First-principles data

ordered Sn0.25Si0.75O2 (space group C2); rigid-ion Morse (force field); average volume per atom 14.8 Å³ per atom
Cd2SnCuSe4 (space group C2/m), at a pressure of 12 GPa; PET-OMAD-S (machine-learned potential); average volume per atom 18.7 Å³ per atom
CoCdSe2 (space group R3m); DFT (LDA); average volume per atom 22.3 Å³ per atom
AlB3As4 (space group Pmm2), at 1.5 GPa; DFT (LDA); average volume per atom 18.0 Å³ per atom
ordered Mg0.5Hg0.5Se0.25Te0.75 (space group Fmm2); PET-OMAD-S (machine-learned potential); average volume per atom 32.2 Å³ per atom
CsCl-type ruthenium aluminide, +2.4% (001) biaxial strain; DFT (r2SCAN); average volume per atom 13.7 Å³ per atom [measured: unstrained RuAl (Pm-3m): volume = 13.39 Å³/atom (diffraction)]
Co6MoAl (space group P-6m2), +1.6% (11-20) biaxial strain; EAM (force field); average volume per atom 12.5 Å³ per atom
ordered Ge0.25Si0.75O2 (space group C2); SevenNet-l3i5 (machine-learned potential); average volume per atom 15.4 Å³ per atom
ordered HgSe0.25Te0.75 (space group P-43m); SevenNet-0+D3(BJ) (machine-learned potential); average volume per atom 33.9 Å³ per atom
SrNa2GeS4 (space group I-42m), +3% [001] uniaxial strain; DFT-PBEsol; average volume per atom 24.0 Å³ per atom [measured: unstrained SrNa2GeS4 (R3c): volume = 23.15 Å³/atom (296 K, diffraction)]
antimony(III) telluride (space group C2/m); PBE+D3(BJ); average volume per atom 30.8 Å³ per atom [measured: Sb2Te3 (R-3m): volume = 31.97 Å³/atom (302 K, diffraction)]
rutile vanadium dioxide (space group P42/mnm); DFT-PBEsol; average volume per atom 9.6 Å³ per atom [measured: volume = 9.77 Å³/atom (diffraction)]
Ti8LiO13 (space group R-3); CHGNet 0.3.0 (machine-learned potential); average volume per atom 11.1 Å³ per atom
wurtzite magnesium telluride; SCAN; average volume per atom 33.6 Å³ per atom [measured: volume = 33.00 Å³/atom (diffraction)]
LiPSe2 (space group C2/m); DFT-PBE; average volume per atom 21.9 Å³ per atom
Al2W3TiC2 (space group P-3m1), P-3m1-ordered, unlike-pair fraction 0%; MACE-MPA-0 (machine-learned potential); average volume per atom 13.3 Å³ per atom
W6Mo (space group Fmmm), +0.75% uniaxial strain along [010]; PET-OMat-S (machine-learned potential); average volume per atom 16.2 Å³ per atom
AlBiO3 (space group P63/mmc); DFT (LDA); average volume per atom 12.6 Å³ per atom
HfTiCN (space group P4/mmm), +0.5% (001) biaxial strain; DFT-PBE; average volume per atom 11.2 Å³ per atom
WTi (space group Cmmm), +2% (001) biaxial strain; EAM (force field); average volume per atom 17.2 Å³ per atom
Ag2Mg (space group P63/mmc); EAM (force field); average volume per atom 19.5 Å³ per atom
V2Nb3CN4 (space group Immm); PET-OMAD-S (machine-learned potential); average volume per atom 9.8 Å³ per atom
ordered Zn0.5Cd0.5Cu2O3 (space group Cm); DFT-PBEsol; average volume per atom 11.5 Å³ per atom
CuScSTe (space group Pmm2); PET-OMat-S (machine-learned potential); average volume per atom 22.2 Å³ per atom
In3AlP2Sb2 (space group Amm2); DFT (r2SCAN); average volume per atom 28.7 Å³ per atom
body-centered cubic niobium, at a pressure of 4 GPa; LAK; average volume per atom 18.9 Å³ per atom [measured: Nb (Im-3m) at ambient pressure: volume = 17.98 Å³/atom (diffraction)]
WMoAl10 (space group P312), -0.75% uniaxial strain along [1-100]; EAM (force field); average volume per atom 16.9 Å³ per atom
HfVSe4 (space group Pc), +1.5% biaxial strain in the (001) plane; SevenNet-l3i5 (machine-learned potential); average volume per atom 22.6 Å³ per atom
NaInCl4 (space group P3m1); LDA+SOC; average volume per atom 22.5 Å³ per atom
MoWB (space group P3m1); PET-OMat-S (machine-learned potential); average volume per atom 13.0 Å³ per atom
zirconium nitride (space group P63/mmc), +1% [0001] uniaxial strain; DFT (LDA); average volume per atom 12.2 Å³ per atom [measured: unstrained ZrN (Fm-3m): volume = 11.99 Å³/atom (diffraction)]
KScTi2O6 (space group Amm2); DFT-PBEsol; average volume per atom 11.7 Å³ per atom